δ-TiCu (P4/mmm) was studied in r2SCAN, where its energy of formation equals 0.0 eV per atom. As measured, TiCu (P4/nmm) has a formation enthalpy of -22.2 kJ/mol, or -0.115 eV/atom (powder, calorimetry).

CuS2Sb (P3m1, no. 156) was studied in PBE, where its elastic Debye temperature equals 286.3 K.

Within PBEsol, Zr (Fm-3m, no. 225) is found to have a density of 6.811 g/cm³, a mean distance to the nearest neighbour of 3.157 Å, a lattice constant a of 4.464 Å and a mean distance from the Zr site to its 12 nearest neighbours of 3.157 Å. When Zr (α, hcp, P63/mmc) is measured, the density is 6.52 g/cm³ (293 K).

zincblende Si0.5Ge0.5 (biaxial ε_∥ = -2.4%, (001) plane) was studied in B3LYP, where its computed band gap equals 1.5 eV. When Si0.5Ge0.5 (alloy, amorphous) is measured, the optical gap is 1.43 eV (film, hydrogenated a-Si,Ge:H, about 50 at.% Ge, magnetron sputtered, Tauc plot).